Crystal, Space group, System, Theory, Remark, Result, observed
GaSi3C3N, "Pm, No. 6", -, DFT-r2SCAN, -, lowest optical phonon frequency at Γ (imaginary shown as negative) 188.1 1/cm; mean high-frequency relative permittivity 6.261; direction-averaged n(0) 2.502, -
KNO3, R32, -, DSH, -, computed Eg^dir 9.559 eV, -
HfSe2, R-3m, at 2 GPa, HSE06+D3(BJ), -, computed Eg^dir 2.145 eV, "HfSe2 (1T, P-3m1) at ambient pressure: smallest direct gap 2.02 eV (reflectivity)"
wurtzite MgTe, P63mc, -, HSE12s, without LO-TO splitting, highest-frequency Γ mode without LO–TO splitting 266 1/cm, -